Calculated properties

KOs2O6 (Fd-3m)
functional: revTPSS
longitudinal speed of sound: 6.07 km/s
transverse speed of sound: 3.53 km/s
Debye temperature: 476 K
experiment: Debye temperature 280 K (β-pyrochlore)

calcite-type cadmium carbonate
functional: revTPSS
formation energy: -1.32 eV per atom
experiment: formation enthalpy -750.6 kJ/mol (otavite, 298 K)

Na (Im-3m)
functional: LAK
volume: 37.0 Å³ per atom
experiment: volume 37.71 Å³/atom (5 K, diffraction)

hexagonal nickel(II) sulfide
functional: DFT (PBEsol)
bulk modulus: 160 GPa
experiment: bulk modulus 156 GPa (NiAs type, diamond-anvil powder XRD)

barium zinc fluoride (BaZnF4) (No. 36), geometry optimized at the r²SCAN-D4 level
functional: r2SCAN meta-GGA
electronic permittivity: 2.42

Ta4CaO11 (No. 182), r2SCAN-optimized structure
functional: r²SCAN0
computed band gap: 6.21 eV
experiment: band gap 4.5 eV (optical transmission)

wurtzite-stannite Cu2CdGeS4 (Pmn21)
functional: vdW-DF3-opt2
volume: 19.9 Å³ per atom
experiment: volume 19.85 Å³/atom (diffraction)

Au3Hf (No. 59)
functional: PET-OMat (a learned potential that was trained on PBE), at its own relaxed structure and not DFT's
formation energy: -0.50 eV per atom

filled skutterudite Ru4CeP12
functional: vdW-DF-cx
volume: 15.3 Å³ per atom

mercuric chloride (HgCl2) (No. 62)
functional: r²SCAN+D3
computed band gap: 3.22 eV
experiment: band gap 4.4 eV

In2La2BaSe7 (No. 55)
functional: r2SCAN meta-GGA
volume: 28.1 Å³ per atom

chalcopyrite silver gallium selenide (No. 122)
functional: rev-vdW-DF2
elastic constant C33: 62.9 GPa
elastic constant C44: 16.6 GPa
elastic constant C66: 24.9 GPa
experiment: C33 70.7 GPa (inelastic neutron scattering), C44 21.2 GPa (inelastic neutron scattering), C66 24.7 GPa (inelastic neutron scattering)